Computed values

compound, symmetry, system, functional, remark, result, lab value
FeB-type HfSi, -, "(100)-oriented surface, 3.4 Å thick layer", DFT-PBE, -, specific surface energy 2.36 J m-2, -
HfN, P63/mmc, -, AM05, doubtful: it includes the strain energy of another functional's geometry, formation energy per atom -2.00 eV/atom, HfN (Fm-3m): formation enthalpy -373.6 kJ/mol (298.15 K)
SiTi, Cmmm, "(100)-oriented surface, 9.1 Å thick layer", DFT-PBE, -, work function φ 3.89 eV, -
AlAsGa₂Sb₂, Imm2, -, DFT-PBE, -, G_H 31.33 GPa; E_VRH 77.88 GPa; Voigt-Reuss-Hill Poisson ratio ν_VRH 0.243; empirical Vickers hardness estimate 4.731 GPa; polycrystalline P-wave velocity 4.374 km/s; S-wave velocity of the polycrystalline material 2.549 km/s, -
SSeSn, P3̄m1, "two-dimensional (2D) nanosheet, 2-layer slab", PBE+D3(BJ), doubtful, ionisation energy 6.34 eV, -
Ge₃Ni₂PdPtSi, Pm, -, DFT-PBE, -, "near-Fermi-level density of states (DOS, window half-width ≈ 0.4 eV) 0.339 states/eV per atom", -
Hf₂SSeTe₂, -, two-dimensional (2D) nanosheet, DFT-PBE, doubtful: the cell and its end members may not have kept one structure, alloy formation energy referenced to the corresponding HfSeTe and HfSTe sheets -1.407 meV atom⁻¹, -
Co₂NiSi₆, Immm, "(001)-oriented surface, 16.8 Å thick layer", WC, -, work function φ 4.88 eV, -
diamond cubic Sn, -, "(311)-oriented surface, H-terminated 12.0 Å slab", DFT-PBE, -, surface energy γ relative to the bulk crystal and gas-phase H₂ 0.587 J m-2, -
HfSiO4, I41/amd, -, DFT-PBE, -, formation energy per atom -3.14 eV/atom, "formation enthalpy -2050 kJ/mol (powder, 298 K, drop solution calorimetry)"
chalcopyrite InLiTe₂, I4̄2d, "neutral Hᵢ, 32-atom cell, μ_i = μ_i(pure element)", DFT (LDA), doubtful: it includes the strain energy of another functional's geometry, energy of formation 1.51 eV, -
GeSeSnTe, R3m, "(112̄0)-oriented surface, 6.3 Å thick layer", r²SCAN+rVV10, -, computed minimum vertical band gap 0.562 eV, -